DFT results

| crystal | space group | theory | remark | cell volume per atom [Å^3/atom] | measured |
|---|---|---|---|---|---|
| InB₅N₆ | Cm, No. 8 | MACE-MPA-0 (machine-learned potential) | - | 8.2 | - |
| CoRhAl₂ | P4/mmm, No. 123 | GGA-PBE | - | 12.6 | - |
| Mg3Cd3Zn6Se4S8 | Cm | PET-MAD-S 1.6 (machine-learned potential) | - | 22.8 | - |
| AlSb | F-43m | DFT-LDA | - | 28.4 | volume 28.86 Å³/atom (diffraction) |
| Mo₁₂CoPtAl₂ | Fm3̄, No. 202 | GGA-PBE | - | 15.2 | - |
| AlGaS₃ | R3c, No. 161 | PET-OMAD-S (machine-learned potential) | - | 17.5 | - |
| MgZn₂O₃ | P3m1, No. 156 | r2SCAN+D3(BJ)-ATM | - | 11.7 | - |
| 2H-SiC | - | PET-MAD-S 1.6 (machine-learned potential) | - | 10.4 | volume 10.34 Å³/atom (diffraction) |
| Ag₂As₂S₃Te₂Se | Cm, No. 8 | GGA-PBE | - | 28.9 | - |
| Cd2ZnSeTe2 | Imm2 | Stillinger-Weber (force field) | - | 29.9 | - |
| Hf4CN | Cmmm | GGA-PBEsol | - | 15.5 | - |
| CsK₂Na | P4/mmm, No. 123 | GGA-PBEsol | - | 69.1 | - |
| Mn₂V₂O₇ | C2/m, No. 12 | DFT-LDA | - | 11.5 | volume 12.85 Å³/atom (diffraction) |
| BiSbSe₃ | Pnma, No. 62 | GGA-PBE | - | 30.3 | - |
| Be2ZnCdSe3Te | Pmm2 | SevenNet-l3i5 (machine-learned potential) | - | 23.2 | - |
| AlInGa₆Sb₈ | F4̄3m, No. 216 | r²SCAN | - | 29.7 | - |
| Ca2TiSiO6 | P4/mmm | rigid-ion Morse (force field) | - | 10.5 | Ca2TiSiO6 (Fm-3m): volume 10.17 Å³/atom (diffraction) |
| Sr₄MgZnN₄ | Cmmm, No. 65 | GGA-PBEsol | doubtful: it relaxed to a cell whose proportions differ from the given one's by over 8% | 19.2 | - |
| vacancy-ordered double perovskite Rb₂WCl₆ | - | GGA-PBEsol | - | 26.5 | volume 27.42 Å³/atom (293 K, diffraction) |
| wurtzite ZnO | P63mc | MACE-MPA-0 (machine-learned potential) | - | 12.4 | volume 11.90 Å³/atom (293 K, diffraction) |
| Zn₃CdTe₄ | P4̄3m, No. 215 | Stillinger-Weber (force field) | - | 29.7 | - |
| K₃NbSe₄ | R3c, No. 161 | GGA-PBEsol | - | 31.4 | - |
| ScNbO4 | Pc | GGA-PBE | - | 11.4 | - |
| NiAl | P6/mmm | MACE-MPA-0 (machine-learned potential) | - | 14.2 | NiAl (Pm-3m): volume 11.96 Å³/atom (diffraction) |
| Pb6S5Se | C2/m | GGA-PBE | - | 27.5 | - |
| TaAsO₅ | C2/c, No. 15 | GGA-PBE | - | 14.2 | - |
| Pt₃Te₄S₂ | R3, No. 146 | GGA-PBEsol | - | 21.9 | - |
| alpha-quartz GeO₂ | P3₂21, No. 154 | SevenNet-0 (machine-learned potential) | - | 14.3 | volume 13.54 Å³/atom (298 K, diffraction) |
| L12 Au₃Cu | - | GGA-PBEsol | - | 15.7 | volume 15.76 Å³/atom (diffraction) |
| AlCu | R3̄m, No. 166 | PET-OMAD-S (machine-learned potential) | - | 13.3 | AlCu (C2/m): volume 14.03 Å³/atom (diffraction) |
| Ag₂SnTe₃ | Imm2, No. 44 | GGA-PBEsol | - | 32.2 | - |
| L12 TiNi3 | Pm-3m | MEAM (force field) | - | 12.0 | TiNi3 (P63/mmc): volume 11.67 Å³/atom (diffraction) |